First-principles data

1. Rb3ClBr2 (P-3m1): r²SCAN electron effective mass 0.40 m_e
2. tetragonal Cs1 K2 Mn1 O4 (I-42m): mBJ magnetic moment 0.25 μB/atom
3. monoclinic Mo2 S3 Se3 Ti1 (Cm): HSE06+D3(BJ) formation energy -1.00 eV/atom
4. tetragonal Ge1 Ir8 (I4/mmm), +1% biaxial strain in the (110) plane: GGA-PBEsol volume 14.3 Å³/atom
5. orthorhombic C3 Cr1 Ta1 Zr1 (Imm2): PBEsol+DMFT calculated band gap 0.00 eV
6. delafossite CuInO<sub>2</sub>, -1% uniaxial strain along [1-100]: GGA-PBEsol (remark: without LO-TO splitting) highest zone-center phonon 657 cm-1 [experimental value: unstrained CuInO2 (3-layer polytype, R-3m): highest zone-centre phonon = 678 cm⁻¹ (powder, Raman)]
7. tetragonal Al5 Co4 Ir1 (P4/mmm): MACE-MPA-0 (machine-learned potential) (remark: without LO-TO splitting) highest zone-center phonon 377 cm-1
8. rhombohedral Ba1 Bi1 La1 O6 Zr1 (R3): r²SCAN electron effective mass 1.03 m_e